[PBEsol] monoclinic GaAlSe₃ (gallium aluminum selenide) (Cm): avg. 1NN shell distance (Se site) = 2.522 Å
[SevenNet-0+D3(BJ) (machine-learned potential)] demicheleite-(Cl) (BiSCl), (001)-plane biaxial strain: -0.5%: strain energy = 0.108 meV per atom, mean biaxial stress (tension positive) = -0.134 GPa
[MACE-MPA-0 (machine-learned potential)] tetragonal NdZnSbO (P4/nmm), (001)-plane biaxial strain: -0.75%: average volume per atom = 20.9 Å3/atom
[GW (G₀W₀@PBE)] cubic KBH4 (F-43m), -1% uniaxial strain along [110]: calculated smallest valence-to-conduction band gap at the same k-point = 9.610 eV
[MACE-MPA-0 (machine-learned potential)] trigonal ordered Si₀.₅Ge₀.₅ (P3m1), (0001)-plane biaxial strain: +3%: average volume per atom = 22.8 Å3/atom
[PBEsol] β-Mg₃As₂ (P3̄m1): C13 = 29.89 GPa, C33 = 94.21 GPa, C44 = 27.05 GPa, isotropic Poisson ratio (VRH) = 0.302, polycrystalline P-wave velocity = 5.094 km s⁻¹, vt (polycrystal) = 2.713 km s⁻¹
[PBEsol] spinel Si₃N₄: lattice parameter a = 7.746 Å, crystallographic density Dx = 4.009 g cm⁻³, ⟨dNN⟩ = 1.807 Å, shortest N–X distance (X in the first shell) = 1.777 Å, d_max from N to its first coordination shell = 1.881 Å [measured: a = 7.732 Å (cubic spinel (c-Si3N4), 0 K, synchrotron x-ray powder diffraction), density = 4.012 g/cm³ (γ (cubic spinel), polycrystal)]
[r2SCAN] Ni (Fm-3m): average volume per atom = 10.5 Å3/atom [measured: volume = 10.94 Å³/atom (diffraction)]
[MACE-MPA-0+D3(BJ) (machine-learned potential)] cubic TiSiO₄ (F4̄3m): isotropic shear modulus μ (Hill approximation) = 25.99 GPa, Hill-averaged Young's modulus = 72.10 GPa, C11 = 127.8 GPa, C12 = 95.69 GPa, C44 = 35.91 GPa, isotropic Poisson ratio (VRH) = 0.387
[PBE] rhombohedral Sn₂Si₅C₂Ge₅ (R3m), ε_[0001] = -2%, uniaxial: average volume per atom = 20.1 Å3/atom
[PBEsol] orthorhombic intermetallic HfWCo (Fmmm), (100)-plane biaxial strain: -0.75%: d_max from Co to its first coordination shell = 2.594 Å, strain component in the direction normal to (100) = 0.657 %
[GW (G₀W₀@PBE)] tetragonal ZrO₂ (zirconium oxide) (P4₂/nmc), (110)-plane biaxial strain: +0.75%: calculated E_gap = 5.48 eV [measured: unstrained ZrO2 (tetragonal, P42/nmc): band gap = 5.8 eV]